{"formula": "Cu3Fe", "sg": "Fm-3m", "xc": "MACE-MPA-0 (machine-learned potential)", "E_f [eV atom⁻¹]": 0.19}
{"formula": "HgZnSe2", "sg": "P3m1", "xc": "SevenNet-0 (machine-learned potential)", "atomic volume [Å³ per atom]": 27.2}
{"formula": "SrScSn2Si2", "sg": "Amm2, No. 38", "case": "-0.5% biaxial strain in the (001) plane", "xc": "PBEsol", "longest Sn–neighbour distance in the first coordination sphere [angstrom]": 3.570, "out-of-plane strain ε⊥ for the (001) orientation [%]": 0.422}
{"formula": "TmVRh", "sg": "Pnma", "xc": "PBE", "atomic volume [Å³ per atom]": 18.7}
{"formula": "ordered PtGe0.5Si0.5", "sg": "Pmn2_1, No. 31", "case": "-1% biaxial strain in the (010) plane", "xc": "SevenNet-l3i5 (machine-learned potential)", "E_strained − E_unstrained [meV atom⁻¹]": 1.127, "average in-plane stress (σxx + σyy)/2 (tensile > 0) [GPa]": -1.045}
{"formula": "Hf2Nb2CrN5", "sg": "R3m", "case": "-4.5% biaxial strain in the (0001) plane", "xc": "PBEsol", "mean density of states in a window of roughly ±0.2 eV centred on EF [states/eV per atom]": 0.340, "near-EF spin polarization [%]": 2.69, "largest single-site spin moment (m_max) [μ_B]": 2.128, "E_strained − E_unstrained [meV atom⁻¹]": 71.23, "average in-plane stress (σxx + σyy)/2 (tensile > 0) [GPa]": -25.14}
{"formula": "RbBr", "sg": "P6_3/mmc, No. 194", "xc": "PBE", "min. optical phonon freq. at Γ (imag. as negative) [cm-1]": 33.76, "mean electronic dielectric constant ε∞": 2.128, "n_avg (long-wavelength limit, mean over directions)": 1.459, "birefringence Δn (ne − no)": 0.044, "measured": "RbBr (Fm-3m): electronic permittivity = 2.33, refractive index = 1.553 (single crystal, at 589 nm, 298 K)"}
{"formula": "δ-HAlO2", "sg": "Pmn2_1, No. 31", "case": "at 2.5 GPa", "xc": "SCAN", "atomic volume [Å³ per atom]": 6.9, "measured": "HAlO2 (Pmn21) at ambient pressure: volume = 7.05 Å³/atom (diffraction)"}